DFT results

According to DFT-PBE, the (0 1 0) facet of Bi3SbS3Te3 (Cm, monoclinic) (6.3 Å film) has an ionization potential (IP) of 4.77 eV.
At the WC level, the (11-20) facet of wurtzite indium(III) antimonide (P63mc, hexagonal) (4.6 Å film) shows an ionization potential (IP) of 4.92 eV. Experimentally, InSb (F-43m) has an ionisation energy of 4.77 eV (photothreshold).
At the DFT-r2SCAN level, the (110) surface of MgZnO2 (P4/mmm) (17.0 Å film) shows an ionization potential (IP) of 4.62 eV.
At the DFT (LDA) level, a two-dimensional structure of alpha-germanium monoselenide (Pnma, orthorhombic) (3 layers) shows an ionization potential (IP) of 4.79 eV. As measured, GeSe (orthorhombic layered, Pnma) has an ionisation energy of 5.48 eV (XPS).
According to DFT-PBE, the (0 1 0) facet of monoclinic zirconium dioxide (5.2 Å film) has an ionization potential (IP) of 3.51 eV.
At the PBE+D3(BJ) level, a two-dimensional structure of hafnium tin sulfide (HfSnS4) (C2/m, monoclinic) (1 layer) shows an ionization potential (IP) of 6.55 eV.
According to HSE06@PBE, the (0001) facet of hexagonal germania (7.6 Å film) has an ionization potential (IP) of 9.62 eV.
According to DFT-PBEsol, the (10-10) surface of InVC2 (P63mc) (8.9 Å film) has an ionization potential (IP) of 4.93 eV.
According to DFT-PBE, the (0 1 0) facet of barium gallium arsenide (BaGa2As2) (P21/c, monoclinic) (20.2 Å film) has an ionization potential (IP) of 4.18 eV.
At the DFT-PBEsol level, the (11-20) facet of Si2CGe (P3m1, trigonal) (6.8 Å film) shows an ionization potential (IP) of 4.49 eV.
At the DFT-PBE level, the (11-20) surface of CuPt-ordered InGaSb2 (R3m) (4.5 Å film) shows an ionization potential (IP) of 4.83 eV.
At the PBE0@PBE level, the (11-20) facet of Ga2PAs (P3m1, trigonal) (7.8 Å film) shows an ionization potential (IP) of 6.08 eV.
According to DFT-r2SCAN, the (11-20) facet of CaFCl (P63/mmc, hexagonal) (3.9 Å film) has an ionization potential (IP) of 8.39 eV.
According to DFT-PBE, the (11-20) facet of GeSi3 (R3m, rhombohedral) (7.8 Å film, hydrogen-capped) has an ionization potential (IP) of 4.65 eV.
At the DFT-r2SCAN level, the (11-20) facet of mercury zinc sulfide (Hg2Zn3S5) (R3m, rhombohedral) (7.8 Å film) shows an ionization potential (IP) of 6.07 eV.
At the DFT-r2SCAN level, the (0 0 1) facet of rock-salt rubidium chloride (16.7 Å film) shows an ionization potential (IP) of 6.31 eV.
According to DFT-PBEsol, the (11-20) facet of yttrium scandium aluminum nitride (YScAlN3) (P3m1, trigonal) (8.0 Å film) has an ionization potential (IP) of 3.21 eV.
According to DFT-PBEsol, the (10-10) facet of copper indium gallium oxide (Cu2InGaO4) (P-3m1, trigonal) (13.6 Å film) has an ionization potential (IP) of 5.05 eV.
According to MS2, the (0 1 0) facet of RbBSe3 (P21/c, monoclinic) (18.4 Å film) has an ionization potential (IP) of 3.99 eV.
According to DFT (LDA), a two-dimensional structure of monoclinic indium monoselenide (2 layers) has an ionization potential (IP) of 5.53 eV.
At the DFT-PBE level, a slab model of the (11-20) surface of Ga2PSb (about 8 Å thick) shows an ionization potential (IP) of 4.94 eV.
According to DFT-PBE, the (11-20) facet of indium gallium aluminum phosphide (InGaAlP3) (P3m1, trigonal) (8.0 Å film) has an ionization potential (IP) of 5.48 eV.
According to PBE0, the (001) surface of Ga2Al2SiO8 (C2/m) (14.9 Å film) has an ionization potential (IP) of 8.07 eV.
At the DFT-PBE level, the (11-20) surface of Sn2GeSTe2 (P3m1) (6.3 Å film) shows an ionization potential (IP) of 4.41 eV.